Computed values

compound & space group & case & expt. & method & remark & result \\
\hline
beta-Sr2SiO4 & P21/c & - & - & SevenNet-0+D3(BJ) (machine-learned potential) & - & mean atomic volume 14.1 Å³/atom \\
B2 CoFe & - & substitutional As on the Co site, substitution level 1/16 & - & r²SCAN & - & mean density of states in a window of roughly ±0.4 eV centred on EF 0.523 states/eV per atom; spin polarisation near the Fermi level -50.03 %; net spin magnetic moment per cell 75.23 μB; maximum local spin moment 3.082 μB \\
LaCu10In & Pmmm & substitutional Pt on the Cu site (site 3 of 5), substitution level 1/20 & - & HSE06 & doubtful: it includes the strain energy of another functional's geometry & substitutional energy -1.22 eV \\
RhNi2Zn3 & P4/mmm & substitutional Au on the Ni site, substitution level 1/8 & - & OFR2 & doubtful: it includes the strain energy of another functional's geometry & substitutional energy 0.25 eV \\
InGaS2Se & Cmc21 & 2D sheet, 3-layer-thick film & - & PET-OMAD-S+D3(BJ) (machine-learned potential) & - & cleavage energy 0.51 J m⁻² \\
filled skutterudite YFe4P12 & - & substitutional Se on the P site, dopant: Se, 4.17% & - & BEEF-vdW & - & mean density of states in a window of roughly ±0.4 eV centred on EF 0.495 states/eV per atom \\
Ca3BPO3 & P63/mmc & neutral B vacancy, 48-atom cell & - & r²SCAN & doubtful & net spin magnetic moment per cell 1 μB \\
TaPd3 (10-10) & P63/mmc & 14.2 Å thick film & - & r²SCAN & - & mean distance to the closest neighbouring atom 2.684 Å; height difference between the highest and lowest nuclei in the film 12.66 Å; separation of the closest pair of atoms 2.619 Å \\
TiPdCuIn & F-43m & (110) surface, 6.7 Å film & - & LDA & doubtful: it includes the strain energy of another functional's geometry & E_surf 1.91 J m⁻² \\
Y2TaNbSi2 & P-4m2 & neutral Nb interstitial, 24-atom cell & - & r²SCAN & - & maximum host-atom displacement Δr_max 0.341 Å \\
GaAl6P4As3 & R3m & neutral vacant As site (site 2 of 3), 42-atom cell, chemical potentials of the pure elements & - & LDA & doubtful: it includes the strain energy of another functional's geometry & E_f 4.05 eV \\
hexagonal magnesium diboride & - & substitutional Zr on the Mg site, dopant: Zr, 6.25% & - & LDA & - & mean density of states in a window of roughly ±0.4 eV centred on EF 0.209 states/eV per atom \\
La3GeS2 (11-20) & P-3m1 & 6.4 Å thick film & - & r²SCAN & - & E_surf 1.14 J m⁻² \\
ZrPdTe4 & P-3m1 & neutral Pd-on-Te antisite defect (next to 3 Pd), supercell size: 24 atoms & - & OFR2 & - & mean density of states in a window of roughly ±0.4 eV centred on EF 0.384 states/eV per atom \\
orthorhombic AgCNS & - & substitutional Sn on the Ag site, substitution level 1/8 & AgCNS (C2/c): band gap 3.4 eV (powder, nanostructure, diffuse reflectance) & DD-r²SCANH & doubtful & theoretical largest gap near EF 1.984 eV \\
Li2AlPt3Pd6 & C2/m & - & - & GGA-PBEsol & - & incompressibility 179 GPa \\
Ba4GeP & P4/mmm & substitutional Cl on the P site, substitution level 1/4 & - & LDA & - & mean density of states in a window of roughly ±0.4 eV centred on EF 1.013 states/eV per atom \\
HfZr3Nb2V2N8 & P1 & - & - & GGA-PBEsol & - & mean atomic volume 10.8 Å³/atom \\
A15 Mo3Pt & Pm-3n & substitutional Ni on the Pt site, substitution level 1/8 & - & r²SCAN+rVV10 & - & substitutional energy 0.60 eV \\
KFeO2 & I-42d & Pb substituting for Fe, 1 in 8 & - & GGA-PBEsol & - & net spin magnetic moment per cell 4 μB; maximum local spin moment 3.243 μB \\
Ge7Si4C3 & R3m & - & - & r²SCAN+SOC & - & mean density of states in a window of roughly ±0.4 eV centred on EF 0.072 states/eV per atom \\
CaY2Cu6 (10-10) & P6/mmm & 12.5 Å thick film & - & HSE06 & - & WF 3.60 eV \\
Cu8Zn2GaGe & P-1 & - & - & GGA-PBEsol & - & mean atomic volume 12.4 Å³/atom \\
HfZr5In6 & Immm & (001) surface, 19.8 Å film & - & GGA-PBEsol & - & theoretical energy gap 0.00 eV \\